| Compound | Symmetry | Theory | Remark | Cell volume per atom [Å³/atom] | experiment |
|---|---|---|---|---|---|
| rhombohedral gallium aluminum indium oxide GaAlIn₂O₆ | #146 | vdW-DF-cx | - | 10.8 | - |
| orthorhombic Cd₂PbSn₅Se₂Te₆ | #69 | MACE-MPA-0 (machine-learned potential) | - | 30.8 | - |
| SnGe | F-43m | PBE | - | 29.9 | - |
| MnNi2Ge2 | Cmcm | PET-MAD-S 1.6 (machine-learned potential) | doubtful: a label or description may not fit the structure that was computed | 13.5 | - |
| triclinic As₂Sb₂Se₃Te₃ | #2 | PBE+D3(BJ) | - | 26.9 | - |
| monoclinic GaInSc₂Y₄N₈ | #8 | PBEsol | - | 12.8 | - |
| monoclinic MoSeS | #12 | PET-OMat-S+D3(BJ) (machine-learned potential) | - | 18.6 | - |
| lonsdaleite (C) | #194 | PBE | - | 5.7 | volume = 5.66 Å³/atom (diffraction) |
| Cs2YAgF6 | Fm-3m | r²SCAN | - | 19.6 | - |
| tetragonal ordered Ba₀.₅Sr₀.₅O | #123 | rigid-ion Morse (force field) | - | 19.0 | - |
| monoclinic indium gallium aluminum nitride In₂GaAlN₄ | #6 | GFN1-xTB (tight binding) | - | 14.7 | - |
| orthorhombic aluminum tantalum oxide AlTaO₄ | #65 | SevenNet-0 (machine-learned potential) | - | 10.6 | AlTaO4 (C2/m): volume = 11.73 Å³/atom (diffraction) |
| AlIn3Sb3N | R3m | LDA | - | 26.4 | - |
| monoclinic Cd₄ZnS₄Se | #8 | Stillinger-Weber (force field) | - | 24.3 | - |
| monoclinic ordered AlAs₀.₂Sb₀.₈ | #8 | LAK | - | 29.2 | - |
| monoclinic ordered Bi₄Te₁.₅Se₁.₅ | #12 | PBE | - | 34.0 | - |
| orthorhombic Pd-Ni compound Pd₂Ni₃ | #71 | MACE-MPA-0 (machine-learned potential) | - | 12.9 | - |
| orthorhombic ordered Cd₀.₇₅Zn₀.₂₅S | #25 | PET-OMat-S+D3(BJ) (machine-learned potential) | - | 23.6 | - |
| orthorhombic beryllium zinc oxide Be₃ZnO₄ | #38 | PBEsol | - | 8.4 | - |
| monoclinic Sb₃GaSe₄Te₂ | #8 | r²SCAN+D3(BJ) | - | 28.0 | - |
| zinc-blende InP | F-43m | r²SCAN | - | 25.7 | volume = 25.41 Å³/atom (diffraction) |
| L12 AuAg₃ | - | PBE | - | 17.8 | - |
| Pd2Au3Sb2Si3 | P2/m | RPBE | - | 19.6 | - |
| trigonal WHfCN | #157 | PET-OMAD-S (machine-learned potential) | - | 11.0 | - |
| NaAgSc2Se4 | P4/mmm | PBEsol | - | 20.7 | - |
| CoFe | Cmmm | MACE-MPA-0 (machine-learned potential) | - | 11.6 | CoFe (Pm-3m): volume = 11.66 Å³/atom (diffraction) |
| monoclinic ordered Hg₀.₂₅Zn₀.₇₅S | #8 | SevenNet-0 (machine-learned potential) | - | 21.8 | - |
| zinc selenide ZnSe | - | r²SCAN | - | 22.7 | volume = 22.76 Å³/atom (diffraction) |
| epsilon-SnCu₃ | #59 | PET-OMAD-S (machine-learned potential) | - | 13.8 | volume = 14.05 Å³/atom (diffraction) |
| orthorhombic SnCdAsP | #24 | r²SCAN | - | 26.9 | - |
| rhombohedral Al-Ru compound AlRu | #166 | MACE-MPA-0 (machine-learned potential) | - | 13.6 | AlRu (Pm-3m): volume = 13.39 Å³/atom (diffraction) |
| orthorhombic MgNa₂SeS | #24 | MACE-MPA-0 (machine-learned potential) | - | 27.2 | - |